Calculated properties

Q: What does AMSET (on r2SCAN's bands) give for Au1 O2 Sc1 [R-3m, No. 166]?
A: The photodiode electron mobility μn is 149.3 cm²/(V s) and the mobility μp of holes in the photodiode material is 112.0 cm²/(V s).

Q: What does r2SCAN, harmonic give for geikielite (magnesium metatitanate)?
A: The r²SCAN maximum phonon frequency ω_max is 815 cm^-1, the softest cell-doubling zone-boundary phonon in r2SCAN (imaginary frequencies given as negative) is 133 cm^-1, the upper edge divided by lower edge of the lowest-frequency gap in the r2SCAN phonon spectrum (set to 1 without a gap) is 1 and the harmonic vibrational heat capacity per unit volume at 298 K calculated with r2SCAN is 2.942 MJ/(m³·K).

Q: What does r2SCAN give for B1 La6 N3 O6 [Cmc2_1, No. 36] (temperature: 300)?
A: The κL along the highest-κ direction at 300 K (r2SCAN, BTE) is 2.59 W/m-K, the average lattice thermal conductivity κL at 300 K without isotope scattering (Boltzmann transport equation, r2SCAN) is 2.09 W/m-K, the r2SCAN BTE 4ph share of heat-carrying phonon scattering at T = 300 K is 12.8 %, the MFP below which phonons contribute 50% of κ_lat at 300 K (r²SCAN, BTE) is 7.3 nm, the r2SCAN phonon thermal conductivity in the a direction at 300 K from Boltzmann transport theory is 2.59 W/m-K and the κph(300 K) parallel to b from the Peierls–Boltzmann equation at the r²SCAN level is 1.97 W/m-K.

Q: What does r2SCAN give for the (10-10) facet of Co3 Ga2 Mn3 [R3m, No. 160]?
A: The specific surface energy is 2.2 J m-2.

Task: estimate the HSE06 result for Al3 As2 Cu1 Se2 [P-4m2, No. 115].
Answer: calculated min. direct gap 2.05 eV, ρ 4.19 g/cc and energy relative to competing phases 11 meV per atom

Q: What does r2SCAN+rVV10 give for Au1 I2 [P-1, No. 2]?
A: The net magnetic moment μ is 0.0 μ_B/atom.

Task: estimate the HSE06+D3 result for AgCuHgSiSe4 [I-4].
Answer: enthalpy of formation -0.3 eV/atom

Task: estimate the HSE06 result for O9 P2 Te2 [Cc, No. 9].
Answer: calculated min. direct gap 5.17 eV
Experimentally, it has a band gap of 4.3 eV.